Computed values

Formula & Space group & Functional & Volume [Å³ per atom] & experiment \\
\hline
Pt2Se (platinum selenide) & P2_1/m, No. 11 & r2SCAN+rVV10 & 18.3 & - \\
ZrSiSe4 & P2_1/c, No. 14 & r2SCAN+rVV10 & 26.4 & - \\
NiAl3O4(OH)4 & P-1 & DFT (r2SCAN) & 8.0 & - \\
InTiO3 (indium titanium oxide) & P-3, No. 147 & r2SCAN+U & 13.9 & - \\
intermetallic VCrNi2 & I-4m2, No. 119 & DFT (r2SCAN) & 11.8 & - \\
MnS2C2N2 & C2/m, No. 12 & r2SCAN+rVV10 & 17.4 & volume 18.02 Å³/atom (2 K, diffraction) \\
YBiSnO6 (yttrium bismuth tin oxide) & Pna2_1, No. 33 & r2SCAN+rVV10 & 12.9 & - \\
BaSc2Se4 (barium scandium selenide) & P2/m, No. 10 & DFT (r2SCAN) & 29.1 & - \\